Compound & Space group & Case & Theory & Remark & Result & experiment \\
\hline
tetragonal Bi$_2$PbO$_4$Br$_2$ & I4/mmm & - & r2SCANh & - & calculated E$_g$ (direct) 1.55 eV; mass density 8.39 g/cm3; formation energy with respect to competing phases 77 meV atom⁻¹ & - \\
cubic LuNa$_3$Sb$_2$ & Pn$\bar{3}$m & - & DFT-r2SCAN & - & mean atomic volume 30.2 Å³ per atom & - \\
tetragonal BiK$_4$Br & I4$_1$/amd & - & r2SCAN+rVV10 & - & heat of formation -0.92 eV/atom & - \\
CrVAs2O6 & P-31c & - & r2SCAN+rVV10 & - & heat of formation -1.96 eV/atom & - \\
trigonal MnMgP$_2$O$_6$ & P312 & - & r2SCAN+U & - & mean atomic volume 11.8 Å³ per atom & - \\
orthorhombic ScAgSe$_2$ & P2$_1$2$_1$2$_1$ & - & DFT-r2SCAN & - & magnetization M 0.00 Bohr magnetons per atom & - \\
orthorhombic BiPt$_2$Pd$_6$Gd & Amm2 & - & DFT-r2SCAN & - & bulk modulus 157 GPa & - \\
trigonal MoLa$_2$O$_6$ & P$\bar{3}$m1 & - & DFT-r2SCAN & - & mean atomic volume 12.3 Å³ per atom & MoLa2O6 (I-42m): volume 14.85 Å³/atom (diffraction) \\
hexagonal potassium vanadium trifluoride (KVF$_3$) & P6$_3$/mmc & - & DFT-r2SCAN & - & heat of formation -2.96 eV/atom & - \\
trigonal IrCrBiO$_6$ & P312 & - & r2SCAN+U & - & mean atomic volume 12.4 Å³ per atom & - \\
tetragonal Bi$_2$In$_6$AuAg & P4mm & - & DFT-r2SCAN & - & heat of formation -0.11 eV/atom & - \\
triclinic CdMg$_3$CaTe$_5$ & P1 & - & HSEsol & - & heat of formation -1.02 eV/atom & - \\
monoclinic Mn$_2$F$_5$ & C2/c & - & DFT-r2SCAN & - & maximum local magnetic moment 3.97 Bohr magnetons; volume magnetization μ$_{0M}$ 0.00 T; E(lowest non-FM order) − E(FM) -6 meV per magnetic atom & - \\
LuAlCl6 & R3 & start: r²SCAN & GW (G0W0@r2SCAN) & - & calculated band gap 7.93 eV & - \\
orthorhombic calcium selenogallate (CaGa$_2$Se$_4$) & Cccm & - & r2SCAN+rVV10 & - & calculated E$_g$ (direct) 2.25 eV & - \\
triclinic Ga$_2$Hg$_3$Br$_8$ & P$\bar{1}$ & - & r2SCAN+rVV10 & - & heat of formation -0.74 eV/atom & - \\
monoclinic Ni$_2$Ti$_7$Sb$_8$ & Cm & - & DFT-r2SCAN & - & mean atomic volume 20.7 Å³ per atom & - \\
rhombohedral Mn$_3$CdO$_6$ & R3 & - & r2SCAN+U & the magnetic order is undecided & maximum local magnetic moment 4.04 Bohr magnetons; volume magnetization μ$_{0M}$ 1.19 T; E(lowest non-FM order) − E(FM) 1 meV per magnetic atom & - \\
tetragonal Cu$_2$Mn$_2$BaSb$_3$ & P4mm & - & DFT-r2SCAN & - & maximum local magnetic moment 4.11 Bohr magnetons; volume magnetization μ$_{0M}$ 0.00 T; absolute value of the spin polarization at E$_F$ 0.0 %; E(lowest non-FM order) − E(FM) -166 meV per magnetic atom & - \\
Mg3OsH6 & Amm2 & - & DFT-HSE06 & - & calculated E$_g$ (direct) 2.76 eV & - \\
LiMg5NiCrO8 & Immm & - & r2SCAN+rVV10 & - & maximum local magnetic moment 2.51 Bohr magnetons; volume magnetization μ$_{0M}$ 0.41 T; E(lowest non-FM order) − E(FM) 23 meV per magnetic atom & - \\
hexagonal GaMo$_2$V$_3$C$_4$ & P$\bar{6}$m2 & without spin polarization & DFT-r2SCAN & - & heat of formation -0.35 eV/atom & - \\
anhydrite-type sodium perchlorate & - & - & DFT-PBE & - & mass density 2.34 g/cm3; formation energy with respect to competing phases 61 meV atom⁻¹; cohesive energy 3.06 eV/atom & density 2.52 g/cm³ (orthorhombic), cohesive energy 2.818 eV per atom \\
orthorhombic VClF$_2$ & Pnma & - & DFT-r2SCAN & - & magnetization M 0.00 Bohr magnetons per atom & - \\